| Formula | Symmetry | Case | Functional | Remark | Result | lab value |
|---|---|---|---|---|---|---|
| Mn6RuRh | P4/mmm | j: 0.67, double counting: fixed, bands: r2scan, kelvin: 600 | r2SCAN+DMFT at 600 K with J = 0.67 eV and a fixed double counting | - | resistivity's change with a tenth of the assumed scattering rate 7 %; paramagnet's power factor at 600 K by DMFT 0.0 μW/(cm K²); paramagnet's electronic thermal conductivity at 600 K by DMFT 17.2 W/(m K) | - |
| Rb5AgI4 | I4/mmm | - | strained cells' stresses (r2SCAN+rVV10) | - | longitudinal modulus, as AMSET was given it 19 GPa | - |
| Ca2AuZn3 | Cm | - | r2SCAN | - | density 6.27 g/cm³; energy above competing phases 10 meV/atom; cohesive energy 2.48 eV/atom; states at Fermi level 0.55 per eV per atom | - |
| La3ZnSi3 | Imm2 | - | r2SCAN | - | volume 25 Å³/atom | - |
| Mn2FeTaO6 | R3 | - | HSE06, on the structure from r2SCAN+U, of the electrons alone, at long wavelengths | - | birefringence 0.151; refractive index 2.223 | - |
| Ag2ZnGeS4 | Pc | carriers: electrons | HSE06 with spin-orbit coupling where it matters, over all directions | - | mean electron mass 0.22 m_e | - |
| ordered Hf1.5Zr0.5N | Pm | - | r2SCAN | - | density 11.68 g/cm³; energy above competing phases 5 meV/atom; cohesive energy 7.09 eV/atom; states at Fermi level 0.40 per eV per atom | - |
| GdRu3B2 | P6/mmm | - | r2SCAN | - | density 10.14 g/cm³; energy above competing phases 6 meV/atom; cohesive energy 6.37 eV/atom; states at Fermi level 0.62 per eV per atom | - |
| Nb4MoMn(112) surface | P4/mmm | spin-unpolarized | r2SCAN | - | work function 3.7 eV | - |
| CaCu4Al8(110) surface | I4/mmm | - | r2SCAN | - | surface energy 1.3 J/m2 | - |
| Y5Bi4Se | I4/m | - | r2SCAN+rVV10, for the best-conducting or the mean polarisation | - | energy of the lowest plasmon for the best-conducting or the mean polarisation 0.81 eV | - |
| SrCu3Si2 | P6/mmm | spin-orbit: if heavy | isotropic Eliashberg theory in r2SCAN | - | superconducting temperature by isotropic Eliashberg theory in r2SCAN, with any correction for spin-orbit coupling 1.8 K | - |
| SiSe | Pmna | - | r2SCAN | - | net moment 0.0 μB/atom | - |
| Sr3Al2O6 | R-3m | - | r2SCAN | - | bulk modulus 104 GPa | - |
| NdCdAsO | P4/nmm | - | r2SCAN+rVV10 | 4f moments left out | net moment 0.0 μB/atom | - |
| trigonal Mg3As2 | - | - | r2SCAN | - | volume 21 Å³/atom | Mg3As2 (Pn-3m): volume 22.70 Å³/atom (diffraction) |